Calculated properties

Task: estimate the PET-OMat-S (machine-learned potential) result for NbSi4C5 in R3m.
Answer: softest optical mode frequency at q = 0 (negative if unstable) 79.46 cm-1

Task: estimate the MACE-MPA-0 (machine-learned potential) result for tungsten trioxide in P-421m (remark: without LO-TO splitting).
Answer: ω_max(Γ) 977 cm-1

Task: estimate the r²SCAN result for Hf2NbO6 (hafnium niobium oxide) in P-3m1 (under biaxial strain of -3% in the (0001) plane).
Answer: density of electronic states g(E) within roughly 0.2 eV on either side of the Fermi level 0.527 states/eV per atom and mean in-plane stress σ∥ (positive = tensile) -10.50 GPa

Task: estimate the PET-OMAD-S (machine-learned potential) result for rhombohedral KNbO3 in R3m.
Answer: volume 12.9 A^3/atom
When KNbO3 (P4mm) is measured, the volume is 12.98 Å³/atom (diffraction).

Q: What does PET-OMat-S (machine-learned potential) give for Co2PtPd intermetallic in Cmmm (ε_[001] = -1%, uniaxial)?
A: The volume is 13.3 A^3/atom.

Task: estimate the PBE result for CaB2SnO6 in R-3.
Answer: softest optical mode frequency at q = 0 (negative if unstable) 164.4 cm-1, average ε∞ 3.295, static refractive index n(0) averaged over directions 1.815 and signed birefringence (nε − nω) -0.153
Experiment gives CaB2SnO6 (R-3) a refractive index of 1.778 (nordenskiöldine, at 589 nm, in the basal plane) and a size of the birefringence of 0.118 (nordenskioldine).

Task: estimate the PET-OMat-S (machine-learned potential) result for Fe3TeO6 in R3 (remark: without LO-TO splitting).
Answer: ω_max(Γ) 609 cm-1

Task: estimate the r²SCAN result for Ba4Zr3SnO12 (barium zirconium tin oxide) in P4/mmm (under biaxial strain of +1% in the (001) plane).
Answer: energy difference ΔE with respect to the unstrained lattice 3.096 meV atom⁻¹ and mean in-plane stress σ∥ (positive = tensile) 3.306 GPa

Task: estimate the vdW-DF-C09 result for Sn3C2Ge in Imm2.
Answer: computed electronic band gap 0.00 eV

Q: What does RPBE give for a sheet of SnSeS?
A: The ionization potential is 6.20 eV.

Task: estimate the r²SCAN result for BaSrHfSnO6 in P4/n.
Answer: crystallographic density Dx 7.383 g/cm³, average nearest-neighbour interatomic distance 2.195 Å, unit-cell edge length a 5.803 Å and unit cell dimension c 8.257 Å

Q: What does SCAN give for Cu2AgSn intermetallic in Fm-3m (under biaxial strain of +2.25% in the (001) plane)?
A: The computed electronic band gap is 0.00 eV.

Q: What does LDA (VWN) give for MoCo2 intermetallic in Fd-3m?
A: The density of electronic states g(E) within roughly 0.2 eV on either side of the Fermi level is 1.774 states/eV per atom, the spin polarisation of the electronic states near the Fermi level is -19.28 % and the largest atomic spin magnetic moment is 0.574 μ_B.

Task: estimate the PBEsol result for Au3Bi in Fm-3m.
Answer: avg. Fermi velocity vF 10.59 10⁵ m/s

Q: What does optB88-vdW give for AuAs3 (gold arsenide) in P4/mmm?
A: The computed electronic band gap is 0.00 eV.

Q: What does WC give for Sc2AlN3 (scandium aluminum nitride) in Immm (remark: doubtful)?
A: The average electron effective mass is 0.31 mₑ.